DFT results

Crystal; Space group; System; Method; Remark; Result; measured
cubic MnCu2Ga; Fm-3m; initial space group: Fm-3m; LDA+SOC; -; "electronic DOS in a window of about ±0.2 eV centered on the Fermi energy 0.353 states/eV per atom; maximum spin magnetic moment on a single atom 3.328 Bohr magnetons; largest magnitude of the atomic orbital moment μ_L 0.006 Bohr magnetons"; -
rhombohedral ScTi2AsO6; R3; -; DFT-PBEsol; -; magnetic moment 0.20 μB per atom; -
tetragonal Y2OsPt3Si4; P-4m2; -; DFT-PBEsol; -; electronic DOS in a window of about ±0.2 eV centered on the Fermi energy 0.323 states/eV per atom; -
trigonal ZrP2O6Cl2; P-3m1; -; r²SCAN+D3(BJ); -; computed lowest direct bandgap 4.759 eV; -
orthorhombic SrAuIn; Pnma; under biaxial strain of +0.75% in the (001) plane; DFT (r2SCAN); -; "length of lattice vector a 7.784 Å; lattice parameter b 4.847 Å; unit cell dimension c 8.411 Å; D_calc 8.360 g/cm³; average nearest-neighbor distance 2.989 Å; distance from strontium to the closest atom in its first coordination shell 3.232 Å"; -
orthorhombic germanium monosulfide (GeS); Amm2; -; hybrid DFT (HSE06); -; electronic DOS in a window of about ±0.2 eV centered on the Fermi energy 0.033 states/eV per atom; -
tetragonal AsPO4; I41/a; external pressure of 6 GPa; hybrid DFT (HSE06); -; mean atomic volume 9.6 A^3/atom; AsPO4 (Pnma) at ambient pressure: volume = 12.71 Å³/atom (diffraction)
C6H4F8N2O6; P-1; +0.8% biaxial strain in the (100) plane; G0W0+BSE; -; "binding energy E_bind of the lowest momentum-direct exciton 5.333 eV; energy of the first bright exciton 7.129 eV; index of refraction at 589 nm (excitons included) 1.459"; -
hexagonal AlB5N5As; P-6m2; cell parameters taken from AlB5N5P; r²SCAN+rVV10; -; electronic DOS in a window of about ±0.4 eV centered on the Fermi energy 0.054 states/eV per atom; -
monoclinic Sc3AlN4; C2/m; -; DFT (r2SCAN); -; "D_calc 4.223 g/cm³; average nearest-neighbor distance 2.166 Å"; -
trigonal sodium hexafluoroiridate(IV) (Na2IrF6); P-31m; under biaxial strain of -0.5% in the (0001) plane; hybrid DFT (HSE06); -; mean atomic volume 13.5 A^3/atom; -
tetragonal BaPbO2; P4/mmm; -; hybrid DFT (HSE06); without LO-TO splitting; top zone-centre optical mode 271 1/cm; -
MnFe7; I4/mmm; -; MEAM (force field); -; "single-crystal elastic constant C44 115.7 GPa; Poisson's ratio (Hill) 0.283; longitudinal sound speed in the polycrystalline material 5.927 km/s; transverse elastic wave velocity in the polycrystal 3.259 km/s; Debye temperature (elastic) 475.4 K"; -
cubic SrScO3; Pm-3m; -; DFT (LDA); -; electronic DOS in a window of about ±0.2 eV centered on the Fermi energy 0.928 states/eV per atom; -
hexagonal Sr3Ta2O3S4; P63; -; SevenNet-0 (machine-learned potential); -; "G_VRH 18.83 GPa; Young's modulus E in the Hill approximation 49.97 GPa; single-crystal elastic constant C11 62.75 GPa; single-crystal elastic constant C12 34.04 GPa; single-crystal elastic constant C13 37.75 GPa; single-crystal elastic constant C33 99.53 GPa"; -
hexagonal tin carbide (SnC); P63mc; +1.6% uniaxial deformation along [11-20], cell otherwise fixed; DFT (r2SCAN); -; "average nearest-neighbor distance 2.193 Å; distance from tin to the closest atom in its first coordination shell 2.192 Å; largest Sn–ligand distance in the first coordination shell 2.202 Å"; -
RbSeO2F; P21/m; +1.6% biaxial strain in the (001) plane, other dimensions held; DFT-PBEsol; doubtful; electron band mass 1.16 mₑ; -
Yb4P2O; I4/mmm; -; DFT-PBEsol; -; electron band mass 0.18 mₑ; -
Ti3ZrNb2GeSi2; Amm2; -; PET-MAD-S 1.6 (machine-learned potential); -; mean atomic volume 16.6 A^3/atom; -
rhombohedral In3Al2N2P3; R3m; -; DFT (r2SCAN); -; "length of lattice vector a 3.791 Å; unit cell dimension c 46.45 Å; D_calc 4.476 g/cm³; average nearest-neighbor distance 2.215 Å"; -
monoclinic GeSiO4; Cc; -; AM05; doubtful: it includes the strain energy of another functional's geometry; energy per atom referenced to the Cm-ordered phase with 75% unlike pairs -3.381 meV atom⁻¹; -
tetragonal diiron boride (Fe2B); I4/mcm; external pressure of 4.5 GPa; DFT-PBEsol; -; mean atomic volume 8.5 A^3/atom; Fe2B (I4/mcm) at ambient pressure: volume = 9.24 Å³/atom (diffraction)
monoclinic RbTaP2O8; C2/m; +1.5% [001] uniaxial strain; hybrid DFT (HSE06); -; mean atomic volume 16.6 A^3/atom; -
triclinic C24H15F6O8PTe8; P-1; -; rVV10; -; "D_calc 3.243 g/cm³; average nearest-neighbor distance 1.376 Å; length of lattice vector a 7.667 Å; lattice parameter b 10.20 Å; unit cell dimension c 11.39 Å; ⟨d⟩ from the Te site to its 2 NNs 2.115 Å"; -